Measurements on AlN (P63mc) find a band gap of 6.0 eV (hexagonal). Calculations on wurtzite AlN [P63mc] with DD-r²SCANH yield a calculated band gap of 6.65 eV.

Calculations on AlSI [P2₁/m] with HSE06 hybrid DFT yield a calculated band gap of 2.45 eV.

With HSE06 hybrid DFT, we obtain for Sr2MgP2 [Cmc21] a calculated band gap of 1.97 eV.

Calculations on Ba3P2O6 [P-1] with HSE06 hybrid DFT yield a calculated band gap of 3.97 eV.

Calculations on cubic perovskite KUO₃ with HSE06 hybrid DFT yield a calculated band gap of 3.76 eV.

Calculations on Si₂BP [Cc] with HSE06 hybrid DFT yield a calculated band gap of 0.79 eV.

With r²SCAN+rVV10, we obtain for YNi₂In [Pmma] a calculated band gap of 0.00 eV.

With HSE06 hybrid DFT, we obtain for SrZn(CO₃)₂ [R3̄] a calculated band gap of 6.10 eV.

With GW (G₀W₀@HSE06), we obtain for BaW₂O₆(SeO₃) [P2₁] a calculated band gap of 6.18 eV.

With HSE06 hybrid DFT, we obtain for Ba5IrAu2 [C2/c] a calculated band gap of 0.00 eV.

With DFT (PBEsol), we obtain for ErCr₄Al₈ [I4/mmm] (remark: 4f levels left out) a calculated band gap of 0.00 eV.

With r²SCAN+U, we obtain for Ba₂Ti₃O₈ [C2/c] a calculated band gap of 3.77 eV.

With HSE06 hybrid DFT, we obtain for hexagonal antiperovskite Ba₃SbN a calculated band gap of 1.48 eV.

Calculations on Nb₂OsB₂ [P4/mnc] with r2SCAN meta-GGA yield a calculated band gap of 0.00 eV.

As measured, W5Si3 (I4/mcm) has a band gap of 0 eV (a metal, no gap). With r2SCAN meta-GGA, we obtain for D8m pentatungsten trisilicide a calculated band gap of 0.00 eV.

As measured, Li2O (Fm-3m) has a band gap of 8.0 eV (single crystal). With HSE06 hybrid DFT, we obtain for antifluorite lithium oxide a calculated band gap of 6.67 eV.